DFT results

the manganese ruthenium zinc nitride Mn2RuZnN in P4/mmm was studied in DFT (r2SCAN), where its N(E) within ~0.4 eV of EF equals 0.547 states/eV per atom and its maximum local spin moment equals 3.177 μ_B.
Hf2Au8Zn intermetallic in Immm was studied in DFT (r2SCAN), where its N(E) within ~0.4 eV of EF equals 0.301 states/eV per atom.
BaAu2ZnIn intermetallic in I-4m2 was studied in PET-OMat-S (machine-learned potential) (remark: without LO-TO splitting), where its highest phonon wavenumber at q = 0 (without LO–TO splitting) equals 126 cm⁻¹.
the cobalt rhodium antimonide Co3RhSb8 in P1 was studied in DFT (r2SCAN), where its density equals 8.426 g/cc, its average nearest-neighbour interatomic distance equals 2.538 Å, its lattice parameter along the a axis equals 6.436 Å, its lattice constant b equals 6.537 Å, its unit-cell parameter c equals 6.580 Å and its mean interatomic distance between rhodium and its 6 nearest neighbouring atoms equals 2.626 Å.
Within DFT (PBEsol), a (11-20)-oriented surface of magnesium mercury telluride MgHg3Te4 in R3m (thickness t = 6.9 Å) is found to have an electron affinity of 4.0 eV.
Within DFT (PBEsol), As1 Pd1 S1 in P2_13 is found to have a mean atomic volume of 17 Å³/atom. When As1 Pd1 S1 (P213) is measured, the volume is 17.56 Å³/atom (diffraction).
Silver incorporated on the niobium sublattice in gadolinium niobium oxide GdNbO4 in C2/c (1 of 4 replaced) was studied in DFT (PBEsol), where its total spin magnetic moment of the cell equals 28 μ_B and its maximum local spin moment equals 6.850 μ_B.
Within MACE-MPA-0 (machine-learned potential), As2 Ca1 O8 Zr1 in C2/m is found to have an elastic-constant Debye temperature TD of 412.9 K.
Within DFT-LDA, gold incorporated on the tin sublattice in rubidium tin chloride RbSn2Cl5 in Fmmm (1 of 8 replaced) is found to have a theoretical largest gap near EF of 2.469 eV and a theoretical highest occupied to lowest unoccupied eigenvalue gap of 0.000 eV.
A neutral silicon vacancy in As1 S2 Sc4 Si1 in P2/m (32-atom supercell, referenced to the pure elements) was studied in DFT (PBEsol), where its E_form equals 1.5 eV.
Within DFT (PBEsol), YSi2TaO8 in I-4m2 is found to have an electron band mass of 1.85 m_e.
Within DFT (PBEsol), a (11-20)-oriented surface of CaZn intermetallic in R-3m (thickness t = 6.5 Å) is found to have a work function of 3.3 eV.
Zr2Sn3S5Se5 in Cm was studied in PET-OMat-S (machine-learned potential) (remark: doubtful: it includes the strain energy of another functional's geometry), where its ΔEf equals -0.7 eV per atom.
Within PET-OMat-S (machine-learned potential), a (010)-oriented surface of manganese titanium selenide Mn2TiSe4 in Cm (thickness t = 5.2 Å) is found to have a surface formation energy of 0.4 J m-2.
IrCo4 intermetallic in I4/mmm was studied in DFT (PBEsol), where its N(E) within ~0.2 eV of EF equals 1.337 states/eV per atom, its degree of spin polarisation around EF equals -29.09 %, its modulus of rigidity (Hill average) equals 135.0 GPa, its isotropic Young's modulus in the Voigt–Reuss–Hill (VRH) scheme equals 342.0 GPa, its elastic constant C11 equals 467.8 GPa and its elastic constant C12 equals 108.3 GPa.
Within hybrid DFT (HSE06), a neutral selenium vacancy in silver cadmium aluminum selenide AgCd2AlSe4 in I-42m (supercell of 32 atoms) is found to have a theoretical largest gap near EF of 2.029 eV and a theoretical highest occupied to lowest unoccupied eigenvalue gap of 2.029 eV.